Experimentally, CClN (Pmmn) has a volume of 21.63 Å³/atom (diffraction). HSE06+D3 gives CClN [I4mm] a volume per atom of 24.7 Å³/atom.
SevenNet-l3i5 (machine-learned potential) gives FeV6W [Amm2] (remark: without LO-TO splitting) a highest phonon wavenumber at q = 0 (without LO–TO splitting) of 285 1/cm.
DFT-PBEsol gives MoNb2Ru [P4/mmm] a K_0 of 247 GPa.
PET-OMAD-S (machine-learned potential) gives NbP2Si2Zr [P4mm] a Voigt–Reuss–Hill shear modulus of 90.75 GPa, a Hill Young's modulus E_H of 224.9 GPa, a c11 of 251.5 GPa, a c12 of 89.57 GPa, a c13 of 77.86 GPa and a c33 of 301.6 GPa.
DFT-PBEsol gives Al2As3In4Sb3 [P-4m2] a c44 of 32.53 GPa, a Hill-averaged Poisson ratio of 0.292, a Vickers hardness (empirical model) of 3.811 GPa, an aggregate compressional wave velocity V_P of 4.074 km/s, a polycrystalline shear wave velocity of 2.208 km/s and a Θ_D (elastic) of 237.4 K.
DFT-HSE06 gives AlCoIrMn [P4/nmm] (under uniaxial strain of +0.8% in the [001] direction) an electronic density of states near the Fermi level (within about 0.2 eV) of 0.407 states/eV per atom, a degree of spin polarisation around E_F of -26.67 % and a largest local spin magnetic moment μ_spin of 3.804 Bohr magnetons.
DFT-r2SCAN predicts that As5B6Sb [Cm] (ε_biax = -1% in the (001) plane) has an electron band mass of 0.29 m_0.
r2SCAN+D4 gives AlAs3Ga4N2 [R3m] an electronic density of states near the Fermi level (within about 0.2 eV) of 0.063 states/eV per atom.
GAM predicts that HLi2S4Sb [P1] (remark: doubtful) has a directionally averaged hole effective mass (harmonic mean) of 1.813 m_0.
DFT-r2SCAN predicts that Au4Ag2In3 [C2/m] has an electronic density of states near the Fermi level (within about 0.2 eV) of 0.292 states/eV per atom.
PET-OMat-S (machine-learned potential) predicts that LiNbO3-type zinc metastannate (ε_biax = +1.5% in the (11-20) plane) has a ΔE vs. the undeformed cell of 4.231 meV atom⁻¹ and an avg. in-plane stress (+ = tension) of 3.746 GPa.
rVV10 predicts that ordered TiSe1.5Te0.5 [R3m] has a ρ_calc of 5.290 g/cc, a mean nearest-neighbor separation of 2.637 angstrom, an a-axis length of 3.594 angstrom, a c lattice constant of 38.75 angstrom and a mean distance between the titanium site and the 6 closest atoms of 2.661 angstrom.
DFT-HSE06 gives oxide argyrodite BrLi6O5P (ε_biax = +1% in the (001) plane) a theoretical smallest direct gap of 7.014 eV, a ΔE vs. the undeformed cell of 0.632 meV atom⁻¹ and an avg. in-plane stress (+ = tension) of 1.174 GPa.
rev-vdW-DF2 gives ClCoFeP [Pmm2] a theoretical E_gap of 0.00 eV.
DFT-PBEsol predicts that As2BGa3PSb [P1] (remark: doubtful) has an electron band mass of 0.18 m_0.
DFT (LDA) predicts that post-perovskite magnesium metagermanate [Cmcm] (ε_biax = +0.5% in the (001) plane) has an electron band mass of 0.29 m_0.